{"formula": "orthorhombic Ti3NiIr2In2Al", "sg": "Amm2", "xc": "r2SCAN", "shear elastic modulus [GPa]": 81.3, "E [GPa]": 210, "Poisson's ratio (μ)": 0.29, "ρ_calc [g/cm³]": 9.79, "inverse volume compressibility [GPa]": 165, "elastic anisotropy (universal index)": 0.13}
{"formula": "monoclinic GeO2 (germanium dioxide)", "sg": "C2/c", "xc": "r2SCAN", "hole effective mass at 2° from [10−1] [m0]": 4.3, "hole effective mass at 2° from [101] [m0]": 5.4, "m*_h,b [m0]": 16}
{"formula": "Y4GeTeS2", "sg": "P2/m", "xc": "r2SCAN", "per-atom electron population of the occupied Y(4d) states": 2.1, "per-atom electron population of the occupied Ge(4s) states": 1.3, "occupied Ge 4s band center relative to the Fermi level [eV]": -8.47, "per-atom electron population of the occupied Ge(4p) states": 3.3, "occupied Ge 4p band center relative to the Fermi level [eV]": -1.98, "per-atom electron population of the occupied Te(5s) states": 1.6}
{"formula": "monoclinic CsMnSe2", "sg": "C2/c", "xc": "r2SCAN+rVV10 shifted to the HSE06 gap", "calculated absorption edge offset above E_g [eV]": 0.05, "direct-transition absorption onset at α = 10 × 10⁴ cm⁻¹ [eV]": 1.60, "direct optical absorption coefficient α at λ = 589 nm [per μm]": 3.7, "ideal solar cell efficiency η (thickness L = 0.5 μm, direct absorption) [%]": 31.1}
{"formula": "triclinic SbP4O12", "sg": "P-1", "xc": "r2SCAN", "volume [A^3/atom]": 14}
{"formula": "FeNbS5", "sg": "P21/m", "xc": "r2SCAN+rVV10", "slope of ln(magnetic moment) vs. ln(volume)": -0.02, "inverse volume compressibility [GPa]": 30.1}
{"formula": "orthorhombic Ba2Pd2Ga", "sg": "Immm", "xc": "r2SCAN", "⟨V_Bader⟩(Ba) [Å3]": 28.4, "⟨V_Bader⟩(Pd) [Å3]": 26.6, "⟨V_Bader⟩(Ga) [Å3]": 24.4}
{"formula": "rhombohedral CaMn3(CO3)4", "sg": "R32", "xc": "r2SCAN+U", "shortest C–O distance [Å]": 1.28, "shortest Mn–O distance [Å]": 2.14, "shortest Ca–O distance [Å]": 2.42}
{"formula": "orthorhombic Bi2ZrO5", "sg": "Pnma", "xc": "r2SCAN", "ρ_calc [g/cm³]": 9.16}
{"formula": "C14H8Cd3N10S6", "sg": "P-1", "experimental value": "volume = 15.24 Å³/atom (293 K, diffraction)", "xc": "r2SCAN+rVV10", "volume [A^3/atom]": 15}
{"formula": "NdIrH6", "sg": "R-3m", "xc": "HSE06", "remark": "4f levels left out", "calculated E_g^dir [eV]": 3.94, "calculated fundamental gap including spin–orbit effects [eV]": 2.81, "calculated min. direct gap (incl. SOC) [eV]": 3.69}
{"formula": "CaTi4(PO4)6", "sg": "R-3", "xc": "r2SCAN", "elastic stiffness C15 [GPa]": -1.1}